Formula & Symmetry & Case & Functional & Remark & Highest phonon wavenumber at q = 0 (without LO–TO splitting) [cm⁻¹] & experimental value \\
\hline
GaB5N6 & P-62m & - & GFN1-xTB (tight binding) & doubtful: it relaxed to a cell whose proportions differ from the given one's by over 8%; without LO-TO splitting & 1298 & - \\
tetragonal perovskite TiPbO3 & - & under biaxial strain of +2.4% in the (001) plane, other dimensions fixed & PBEsol & without LO-TO splitting & 667 & unstrained TiPbO3 (tetragonal, P4mm): highest zone-centre phonon 794 cm⁻¹ (single crystal, A1(LO3) mode, Raman) \\
hexagonal Os & P63/mmc & - & PBEsol & without LO-TO splitting & 222 & - \\
trigonal Pt2SnS6 & P-31m & -2% (0001) biaxial strain & PBE+D3(BJ) & without LO-TO splitting & 341 & - \\
cubic InP & Pa-3 & - & r2SCAN & without LO-TO splitting & 329 & InP (zinc blende (B3), F-43m): highest zone-centre phonon 306.9 cm⁻¹ (confocal micro-Raman) \\
MoAl3 & I4/mmm & - & EAM (force field) & doubtful: it relaxed to a cell whose proportions differ from the given one's by over 8%; without LO-TO splitting & 268 & - \\
SnCO4 & I-4 & +1.2% biaxial strain in the (001) plane & PBE & without LO-TO splitting & 942 & - \\
trigonal AlBP2 & P3m1 & - & PBEsol & without LO-TO splitting & 728 & - \\
rhombohedral Al3LuO6 & R3 & cell parameters taken from GaAl3O6 & MACE-MPA-0 (machine-learned potential) & without LO-TO splitting & 809 & - \\
tetragonal Co8MoNb2Ti & P-4m2 & - & PET-OMat-S (machine-learned potential) & without LO-TO splitting & 364 & - \\
hexagonal BaZrSe3 & P63/mmc & at 1 GPa & MACE-MPA-0 (machine-learned potential) & without LO-TO splitting & 239 & - \\
rhombohedral CdCO3 & R-3c & cell parameters taken from MgCO3 & MACE-MPA-0 (machine-learned potential) & without LO-TO splitting & 1544 & - \\